Computed values

crystal, symmetry, case, functional, remark, WF [eV], measured
elemental ruthenium(0001), -, film 8.6 angstroms in thickness, PBE, -, 5.0, work function 5.4 eV ((0001) face)
PtAgCu2(110), #25, film 6.6 angstroms in thickness, LDA, doubtful, 5.3, -
IrAl, -, "thin film exposing the (110) face, t ≈ 11 Å, outermost Al atoms replaced with Zr", PBE, -, 3.8, -
ZnAl2(10-10), #164, film 7.3 angstroms in thickness, r²SCAN+D4, -, 4.2, -
InBNSb, R3m, "(11-20) surface, 5.4 Å film", PBEsol, -, 4.5, -
PdNiSi2(110), #25, film 6.8 angstroms in thickness, PBEsol, -, 4.8, -
RhAl3, P-6m2, "(11-20) surface, 8.7 Å film", PBEsol, -, 4.2, -
molybdenum, -, "thin film exposing the (111) face, ≈10-Å-thick layer", PBE, -, 4.0, -